Task: estimate the r2SCAN+rVV10 result for Na₅CaSnSb (sodium calcium tin antimonide) (R3m).
Answer: cell volume per atom 27 Å³/atom

Q: What does DFT (r2SCAN) give for PbBeGeO₄ (R3)?
A: The cell volume per atom is 14 Å³/atom.

Task: estimate the r2SCAN+rVV10 result for NaH (sodium hydride) (P6₃/mmc).
Answer: calculated bandgap 3.6 eV

Q: What does DFT (r2SCAN) give for Mg5Ga3 (Pnma)?
A: The density is 3.52 g cm⁻³, the decomposition energy ΔE_d (compound minus competing phases) is 46 meV/atom, the cohesive energy is 2.25 eV/atom and the density of states at the Fermi level is 0.35 per eV per atom.

Task: estimate the r2SCAN, of the electrons alone, at long wavelengths result for Li₂MgBr₄ (lithium magnesium bromide) (Pc).
Answer: n 1.635 and birefringence 0.013

Task: estimate the r2SCAN+rVV10 result for In₅Sb (indium antimonide) (C2/m).
Answer: density 7.30 g cm⁻³, cohesive energy 2.69 eV/atom and density of states at the Fermi level 0.413 per eV per atom

Q: What does DFT (r2SCAN) give for AgHg₂AlS₄ (silver mercury aluminum sulfide) (I4̄2m)?
A: The magnetic moment per atom is 0.0 Bohr magnetons per atom.

Q: What does DFT (r2SCAN) give for MnGeP₂ (I4̄2d)?
A: The maximum magnetic moment on an individual atom is 3.91 μB, the magnetization is 0.00 T and the E(lowest non-FM order) − E(FM) is -198 meV per magnetic atom.

Q: What does r2SCAN+rVV10 give for SnTe (Cmc21)?
A: The density is 6.34 g cm⁻³, the decomposition energy ΔE_d (compound minus competing phases) is 18 meV/atom and the cohesive energy is 3.25 eV/atom.
As measured, SnTe (Fm-3m) has a cohesive energy of 568 kJ/mol (heats of formation). As measured, SnTe (cubic, Fm-3m) has a density of 6.445 g/cm³ (298 K).

Q: What does a learned potential, quasi-harmonic to first order, on a structure that the potential relaxed and DFT didn't give for Pt₂AlNbO₈ (platinum aluminum niobium oxide) (Imm2)?
A: The α_c (300 K, MLIP) is 3.1 ppm/°C.

Task: estimate the DFT (PBEsol) result for the Li-Mg-Pd-Zn compound LiMgPdZn (F4̄3m).
Answer: density 5.71 g cm⁻³ and density of states at the Fermi level 0.35 per eV per atom

Task: estimate the r2SCAN+D4 result for Cd₂SeCl₂ (I4̄m2).
Answer: E_form -1.1 eV/atom

Task: estimate the r2SCAN+rVV10 result for Ca₂HgN (calcium mercury nitride) (P3̄m1).
Answer: ratio of the second-largest to the largest principal plasma energy 1

Task: estimate the r2SCAN+rVV10 result for PbIn₂S₄ (lead indium sulfide) (Fd3̄m).
Answer: cell volume per atom 26 Å³/atom
In the lab, PbIn2S4 (Pnma) shows a volume of 22.13 Å³/atom (diffraction).

Q: What does r2SCAN+rVV10 give for LuScSb (lutetium scandium antimonide) (P4/nmm)?
A: The cell volume per atom is 24 Å³/atom.

Q: What does r2SCAN+D4 give for H₂SO₄ (C2/c)?
A: The E_nonpolar − E_polar is 0.0 meV/atom and the polarisation reversal barrier is 0.0 meV/atom.

Task: estimate the DFT (PBEsol) result for BaTi₄S₈ (barium titanium sulfide) (R3̄m).
Answer: density 3.26 g cm⁻³ and density of states at the Fermi level 0.41 per eV per atom

Task: estimate the optB86b-vdW result for Zr2PCl2 (R-3m).
Answer: density 4.43 g cm⁻³, decomposition energy ΔE_d (compound minus competing phases) 16 meV/atom and density of states at the Fermi level 0.28 per eV per atom

Q: What does hybrid DFT (HSE06) give for Tl4Sn3O8 (P-3m1) (carriers: holes)?
A: The min[E_VB1(k) − E_VB2(k)] for the top two valence bands near the VBM (HSE06) is 0.76 eV.

Q: What does r2SCAN+rVV10 give for GeAsSe (P3̄m1)?
A: The E_form is -0.2 eV/atom.

Task: estimate the r2SCAN with spin-orbit coupling result for PbCdHf₂O₆ (lead cadmium hafnium oxide) (R3).
Answer: r2SCAN spin splitting at the valence band maximum 3 meV, CB-edge spin splitting Δ_c from r2SCAN 1 meV, α_R (CBM, r2SCAN) 0.09 eV Å, fraction of the CBM spin texture along a single axis (r2SCAN) 49 % and r²SCAN-calculated overall uniaxial share of spin polarisation at the conduction band edge 49 %

Task: estimate the r2SCAN+rVV10 result for K₅NaO₂Cl₂ (Amm2).
Answer: static dielectric constant ε_0 11

Q: What does DFT (r2SCAN) give for Rb₂SeI₂Br₄ (I4/m)?
A: The electronic part of the relative permittivity (ε_el) is 4.92.

Q: What does DFT (r2SCAN) give for the Li-Mg-Ru compound Li₂MgRu (Fm3̄m)?
A: The E_form is 0.3 eV/atom.

Q: What does DD-r2SCANH with spin-orbit coupling give for CsPaO₃ (cesium protactinium oxide) (Pm3̄m)?
A: The calculated bandgap is 4.8 eV.

Task: estimate the DFT (r2SCAN) result for SrLa₃GeSe₃ (Pm3̄m).
Answer: cell volume per atom 30 Å³/atom

Q: What does at 0 K, r2SCAN give for Cs₂IBrF₂ (I4mm)?
A: The largest linear electro-optic coefficient at constant strain is 17.20 pm/V, the max. n³r^S is 112.8 pm/V and the clamped n³r/ε in the optimal direction (ε parallel to the applied field) is 9.23 pm/V.

Q: What does DFT (r2SCAN) give for Pt2CuAg (R-3m)?
A: The cell volume per atom is 15 Å³/atom.

Q: What does DFT (r2SCAN) give for CsGaSe₂ (cesium gallium selenide) (C2/c)?
A: The cell volume per atom is 35 Å³/atom.

Q: What does DFT (r2SCAN) give for Sc₃AgBe₃Si₂ (scandium silver beryllium silicide) (P6̄2m)?
A: The E_form is -0.5 eV/atom.

Task: estimate the DFT (r2SCAN) result for Ca2TiGeO6 (P21/m) (remark: without LO-TO splitting).
Answer: highest optical phonon frequency at Γ 825 cm⁻¹

Q: What does r2SCAN+U, Reuss's bound at 300 K give for Ni₃MnO₄ (nickel manganese oxide) (Cmmm)?
A: The r2SCAN+U Reuss bulk modulus B_R at 300 K is 188.4 GPa.